- HgThN [P21/m]: r²SCAN, harmonic lowest optical phonon frequency ω_opt(Γ) in r2SCAN (< 0 if imaginary) 42 cm^-1, highest q = 0 phonon frequency from the analytic part of the r2SCAN dynamical matrix 530 cm^-1, min. cell-doubling phonon freq. (r2SCAN, imaginary as negative) 18 cm^-1, maximum phonon energy ħω_max (r²SCAN) 644 cm^-1
- pyrochlore Y₂Mn₂O₇: harmonic phonons (r²SCAN, with PBEsol+U's Born charges) lowest optical phonon frequency ω_opt(Γ) in r2SCAN (< 0 if imaginary) 70 cm^-1, highest q = 0 phonon frequency from the analytic part of the r2SCAN dynamical matrix 712 cm^-1, min. cell-doubling phonon freq. (r2SCAN, imaginary as negative) 72 cm^-1, r2SCAN most negative phonon frequency (0 if no imaginary modes) 0 cm^-1, maximum phonon energy ħω_max (r²SCAN) 741 cm^-1, r²SCAN mean phonon frequency 381 cm^-1; vs experiment: highest zone-centre phonon = 591 cm⁻¹ (powder, Raman)
- B1 ZrN: r²SCAN, harmonic lowest optical phonon frequency ω_opt(Γ) in r2SCAN (< 0 if imaginary) 487 cm^-1, highest q = 0 phonon frequency from the analytic part of the r2SCAN dynamical matrix 487 cm^-1, min. cell-doubling phonon freq. (r2SCAN, imaginary as negative) 157 cm^-1, r2SCAN most negative phonon frequency (0 if no imaginary modes) 0 cm^-1, maximum phonon energy ħω_max (r²SCAN) 508 cm^-1, r²SCAN mean phonon frequency 328 cm^-1
- GaGeO3 [P-31m]: r²SCAN, harmonic lowest optical phonon frequency ω_opt(Γ) in r2SCAN (< 0 if imaginary) 144 cm^-1, highest q = 0 phonon frequency from the analytic part of the r2SCAN dynamical matrix 797 cm^-1, min. cell-doubling phonon freq. (r2SCAN, imaginary as negative) 51 cm^-1, r2SCAN most negative phonon frequency (0 if no imaginary modes) 0 cm^-1, maximum phonon energy ħω_max (r²SCAN) 798 cm^-1, r²SCAN mean phonon frequency 395 cm^-1
- Ba-Rh-In compound BaRh₂In₅ [Immm]: r²SCAN, harmonic lowest optical phonon frequency ω_opt(Γ) in r2SCAN (< 0 if imaginary) 41 cm^-1, highest q = 0 phonon frequency from the analytic part of the r2SCAN dynamical matrix 240 cm^-1, min. cell-doubling phonon freq. (r2SCAN, imaginary as negative) 34 cm^-1, r2SCAN most negative phonon frequency (0 if no imaginary modes) 0 cm^-1, maximum phonon energy ħω_max (r²SCAN) 243 cm^-1, r²SCAN mean phonon frequency 110 cm^-1
- Sc3GaO6 [R-3]: r²SCAN, harmonic lowest optical phonon frequency ω_opt(Γ) in r2SCAN (< 0 if imaginary) 149 cm^-1, highest q = 0 phonon frequency from the analytic part of the r2SCAN dynamical matrix 693 cm^-1, min. cell-doubling phonon freq. (r2SCAN, imaginary as negative) 105 cm^-1, r2SCAN most negative phonon frequency (0 if no imaginary modes) 0 cm^-1, maximum phonon energy ħω_max (r²SCAN) 726 cm^-1, r²SCAN mean phonon frequency 378 cm^-1
- ZrTaP [Pnma]: r²SCAN, harmonic lowest optical phonon frequency ω_opt(Γ) in r2SCAN (< 0 if imaginary) 109 cm^-1, highest q = 0 phonon frequency from the analytic part of the r2SCAN dynamical matrix 373 cm^-1, min. cell-doubling phonon freq. (r2SCAN, imaginary as negative) 60 cm^-1, r2SCAN most negative phonon frequency (0 if no imaginary modes) 0 cm^-1, maximum phonon energy ħω_max (r²SCAN) 381 cm^-1, r²SCAN mean phonon frequency 218 cm^-1
- Ta-Mo compound TaMo₄ [I4/mmm]: r²SCAN, harmonic lowest optical phonon frequency ω_opt(Γ) in r2SCAN (< 0 if imaginary) 110 cm^-1, highest q = 0 phonon frequency from the analytic part of the r2SCAN dynamical matrix 271 cm^-1, min. cell-doubling phonon freq. (r2SCAN, imaginary as negative) 57 cm^-1, r2SCAN most negative phonon frequency (0 if no imaginary modes) 0 cm^-1, maximum phonon energy ħω_max (r²SCAN) 278 cm^-1, r²SCAN mean phonon frequency 192 cm^-1
- Cu₈Be₁₅Ga₈SnTe₃₂ [P4̄]: r²SCAN, harmonic lowest optical phonon frequency ω_opt(Γ) in r2SCAN (< 0 if imaginary) -17 cm^-1, highest q = 0 phonon frequency from the analytic part of the r2SCAN dynamical matrix 469 cm^-1, min. cell-doubling phonon freq. (r2SCAN, imaginary as negative) -17 cm^-1, r2SCAN most negative phonon frequency (0 if no imaginary modes) -17 cm^-1, maximum phonon energy ħω_max (r²SCAN) 470 cm^-1
- Ti-Pd compound Ti₃Pd₄ [I4/mmm]: r²SCAN, harmonic lowest optical phonon frequency ω_opt(Γ) in r2SCAN (< 0 if imaginary) 79 cm^-1, highest q = 0 phonon frequency from the analytic part of the r2SCAN dynamical matrix 256 cm^-1, min. cell-doubling phonon freq. (r2SCAN, imaginary as negative) 22 cm^-1, r2SCAN most negative phonon frequency (0 if no imaginary modes) 0 cm^-1, maximum phonon energy ħω_max (r²SCAN) 287 cm^-1, r²SCAN mean phonon frequency 155 cm^-1
- HfTaN3 [Pnma]: r²SCAN, harmonic lowest optical phonon frequency ω_opt(Γ) in r2SCAN (< 0 if imaginary) 83 cm^-1, highest q = 0 phonon frequency from the analytic part of the r2SCAN dynamical matrix 778 cm^-1, min. cell-doubling phonon freq. (r2SCAN, imaginary as negative) 61 cm^-1, r2SCAN most negative phonon frequency (0 if no imaginary modes) 0 cm^-1, maximum phonon energy ħω_max (r²SCAN) 778 cm^-1, r²SCAN mean phonon frequency 394 cm^-1
- B2 PdBe [Pm-3m]: r²SCAN, harmonic lowest optical phonon frequency ω_opt(Γ) in r2SCAN (< 0 if imaginary) 373 cm^-1, highest q = 0 phonon frequency from the analytic part of the r2SCAN dynamical matrix 373 cm^-1, min. cell-doubling phonon freq. (r2SCAN, imaginary as negative) 105 cm^-1, r2SCAN most negative phonon frequency (0 if no imaginary modes) 0 cm^-1, maximum phonon energy ħω_max (r²SCAN) 450 cm^-1, r²SCAN mean phonon frequency 266 cm^-1
- Rb₂AgAsS₄ [P1̄]: r²SCAN, harmonic lowest optical phonon frequency ω_opt(Γ) in r2SCAN (< 0 if imaginary) 27 cm^-1, highest q = 0 phonon frequency from the analytic part of the r2SCAN dynamical matrix 428 cm^-1, min. cell-doubling phonon freq. (r2SCAN, imaginary as negative) 15 cm^-1, r2SCAN most negative phonon frequency (0 if no imaginary modes) 0 cm^-1, maximum phonon energy ħω_max (r²SCAN) 435 cm^-1, r²SCAN mean phonon frequency 160 cm^-1
- Tm7TiTa8C16 [P-1]: r²SCAN, harmonic lowest optical phonon frequency ω_opt(Γ) in r2SCAN (< 0 if imaginary) 85 cm^-1, highest q = 0 phonon frequency from the analytic part of the r2SCAN dynamical matrix 714 cm^-1, min. cell-doubling phonon freq. (r2SCAN, imaginary as negative) 65 cm^-1, r2SCAN most negative phonon frequency (0 if no imaginary modes) 0 cm^-1, maximum phonon energy ħω_max (r²SCAN) 714 cm^-1, r²SCAN mean phonon frequency 352 cm^-1
- half-Heusler ZrIrAs: r²SCAN, harmonic lowest optical phonon frequency ω_opt(Γ) in r2SCAN (< 0 if imaginary) 169 cm^-1, highest q = 0 phonon frequency from the analytic part of the r2SCAN dynamical matrix 220 cm^-1, min. cell-doubling phonon freq. (r2SCAN, imaginary as negative) 87 cm^-1, r2SCAN most negative phonon frequency (0 if no imaginary modes) 0 cm^-1, maximum phonon energy ħω_max (r²SCAN) 258 cm^-1, r²SCAN mean phonon frequency 168 cm^-1
- SrGeO₃ [Pm3̄m]: r²SCAN, harmonic lowest optical phonon frequency ω_opt(Γ) in r2SCAN (< 0 if imaginary) 181 cm^-1, highest q = 0 phonon frequency from the analytic part of the r2SCAN dynamical matrix 615 cm^-1, min. cell-doubling phonon freq. (r2SCAN, imaginary as negative) 41 cm^-1, r2SCAN most negative phonon frequency (0 if no imaginary modes) 0 cm^-1, maximum phonon energy ħω_max (r²SCAN) 814 cm^-1, r²SCAN mean phonon frequency 332 cm^-1
- indium aluminum nitride In₃AlN₄ [Cm]: r²SCAN, harmonic lowest optical phonon frequency ω_opt(Γ) in r2SCAN (< 0 if imaginary) 92 cm^-1, highest q = 0 phonon frequency from the analytic part of the r2SCAN dynamical matrix 645 cm^-1, min. cell-doubling phonon freq. (r2SCAN, imaginary as negative) 68 cm^-1, r2SCAN most negative phonon frequency (0 if no imaginary modes) 0 cm^-1, maximum phonon energy ħω_max (r²SCAN) 700 cm^-1, r²SCAN mean phonon frequency 374 cm^-1
- strontium cerium zirconium oxide Sr₈CeZr₇O₂₄ [P1̄]: r²SCAN, harmonic lowest optical phonon frequency ω_opt(Γ) in r2SCAN (< 0 if imaginary) 82 cm^-1, highest q = 0 phonon frequency from the analytic part of the r2SCAN dynamical matrix 770 cm^-1, min. cell-doubling phonon freq. (r2SCAN, imaginary as negative) 65 cm^-1, r2SCAN most negative phonon frequency (0 if no imaginary modes) 0 cm^-1, maximum phonon energy ħω_max (r²SCAN) 770 cm^-1, r²SCAN mean phonon frequency 293 cm^-1
- Mg₂AsN₃ [Cmc2₁]: r²SCAN, harmonic lowest optical phonon frequency ω_opt(Γ) in r2SCAN (< 0 if imaginary) 190 cm^-1, highest q = 0 phonon frequency from the analytic part of the r2SCAN dynamical matrix 838 cm^-1, min. cell-doubling phonon freq. (r2SCAN, imaginary as negative) 123 cm^-1, r2SCAN most negative phonon frequency (0 if no imaginary modes) 0 cm^-1, maximum phonon energy ħω_max (r²SCAN) 915 cm^-1, r²SCAN mean phonon frequency 441 cm^-1
- Ba2ZnWO6 [Fm-3m]: r²SCAN, harmonic lowest optical phonon frequency ω_opt(Γ) in r2SCAN (< 0 if imaginary) 120 cm^-1, highest q = 0 phonon frequency from the analytic part of the r2SCAN dynamical matrix 813 cm^-1, min. cell-doubling phonon freq. (r2SCAN, imaginary as negative) 72 cm^-1, r2SCAN most negative phonon frequency (0 if no imaginary modes) 0 cm^-1, maximum phonon energy ħω_max (r²SCAN) 813 cm^-1, r²SCAN mean phonon frequency 299 cm^-1; vs experiment: highest zone-centre phonon = 822 cm⁻¹ (powder, Raman)
- V₃GeN [Cmcm]: r²SCAN, harmonic lowest optical phonon frequency ω_opt(Γ) in r2SCAN (< 0 if imaginary) 131 cm^-1, highest q = 0 phonon frequency from the analytic part of the r2SCAN dynamical matrix 667 cm^-1, min. cell-doubling phonon freq. (r2SCAN, imaginary as negative) -88 cm^-1, r2SCAN most negative phonon frequency (0 if no imaginary modes) -88 cm^-1, maximum phonon energy ħω_max (r²SCAN) 669 cm^-1
- TiV2N [P4/nmm]: r²SCAN, harmonic lowest optical phonon frequency ω_opt(Γ) in r2SCAN (< 0 if imaginary) 117 cm^-1, highest q = 0 phonon frequency from the analytic part of the r2SCAN dynamical matrix 596 cm^-1, min. cell-doubling phonon freq. (r2SCAN, imaginary as negative) 46 cm^-1, r2SCAN most negative phonon frequency (0 if no imaginary modes) 0 cm^-1, maximum phonon energy ħω_max (r²SCAN) 608 cm^-1, r²SCAN mean phonon frequency 315 cm^-1
- Y3AgN [Imma]: r²SCAN, harmonic lowest optical phonon frequency ω_opt(Γ) in r2SCAN (< 0 if imaginary) 30 cm^-1, highest q = 0 phonon frequency from the analytic part of the r2SCAN dynamical matrix 406 cm^-1, min. cell-doubling phonon freq. (r2SCAN, imaginary as negative) -8 cm^-1, r2SCAN most negative phonon frequency (0 if no imaginary modes) -8 cm^-1, maximum phonon energy ħω_max (r²SCAN) 417 cm^-1
- magnesium indium fluoride MgInF₅ [C2/c]: r²SCAN, harmonic lowest optical phonon frequency ω_opt(Γ) in r2SCAN (< 0 if imaginary) 53 cm^-1, highest q = 0 phonon frequency from the analytic part of the r2SCAN dynamical matrix 595 cm^-1, min. cell-doubling phonon freq. (r2SCAN, imaginary as negative) 42 cm^-1, r2SCAN most negative phonon frequency (0 if no imaginary modes) 0 cm^-1, maximum phonon energy ħω_max (r²SCAN) 680 cm^-1, r²SCAN mean phonon frequency 286 cm^-1
- NaAgBi [P-6m2]: r²SCAN+rVV10, harmonic lowest optical phonon frequency ω_opt(Γ) in r2SCAN (< 0 if imaginary) 51 cm^-1, highest q = 0 phonon frequency from the analytic part of the r2SCAN dynamical matrix 149 cm^-1, min. cell-doubling phonon freq. (r2SCAN, imaginary as negative) -17 cm^-1, r2SCAN most negative phonon frequency (0 if no imaginary modes) -17 cm^-1, maximum phonon energy ħω_max (r²SCAN) 179 cm^-1
- HoAsSe [Pnma]: r²SCAN, harmonic lowest optical phonon frequency ω_opt(Γ) in r2SCAN (< 0 if imaginary) 39 cm^-1, highest q = 0 phonon frequency from the analytic part of the r2SCAN dynamical matrix 196 cm^-1, min. cell-doubling phonon freq. (r2SCAN, imaginary as negative) 22 cm^-1, r2SCAN most negative phonon frequency (0 if no imaginary modes) 0 cm^-1, maximum phonon energy ħω_max (r²SCAN) 229 cm^-1, r²SCAN mean phonon frequency 136 cm^-1
- yttrium hafnium nitride YHf₂N₃ [P3̄m1]: r²SCAN, harmonic lowest optical phonon frequency ω_opt(Γ) in r2SCAN (< 0 if imaginary) 101 cm^-1, highest q = 0 phonon frequency from the analytic part of the r2SCAN dynamical matrix 524 cm^-1, min. cell-doubling phonon freq. (r2SCAN, imaginary as negative) 69 cm^-1, r2SCAN most negative phonon frequency (0 if no imaginary modes) 0 cm^-1, maximum phonon energy ħω_max (r²SCAN) 534 cm^-1, r²SCAN mean phonon frequency 322 cm^-1
- niobium oxide Nb₄O₅ [Cmmm]: r²SCAN, harmonic lowest optical phonon frequency ω_opt(Γ) in r2SCAN (< 0 if imaginary) 136 cm^-1, highest q = 0 phonon frequency from the analytic part of the r2SCAN dynamical matrix 585 cm^-1, min. cell-doubling phonon freq. (r2SCAN, imaginary as negative) 50 cm^-1, r2SCAN most negative phonon frequency (0 if no imaginary modes) 0 cm^-1, maximum phonon energy ħω_max (r²SCAN) 691 cm^-1, r²SCAN mean phonon frequency 338 cm^-1
- In2SnS [I-42d]: r²SCAN+rVV10, harmonic lowest optical phonon frequency ω_opt(Γ) in r2SCAN (< 0 if imaginary) 40 cm^-1, highest q = 0 phonon frequency from the analytic part of the r2SCAN dynamical matrix 232 cm^-1, min. cell-doubling phonon freq. (r2SCAN, imaginary as negative) 31 cm^-1, r2SCAN most negative phonon frequency (0 if no imaginary modes) 0 cm^-1, maximum phonon energy ħω_max (r²SCAN) 251 cm^-1, r²SCAN mean phonon frequency 137 cm^-1
- lanthanum niobium oxide La₃Nb₈O₂₄ [C2/m]: r²SCAN, harmonic lowest optical phonon frequency ω_opt(Γ) in r2SCAN (< 0 if imaginary) 57 cm^-1, highest q = 0 phonon frequency from the analytic part of the r2SCAN dynamical matrix 890 cm^-1, min. cell-doubling phonon freq. (r2SCAN, imaginary as negative) -53 cm^-1, r2SCAN most negative phonon frequency (0 if no imaginary modes) -53 cm^-1, maximum phonon energy ħω_max (r²SCAN) 912 cm^-1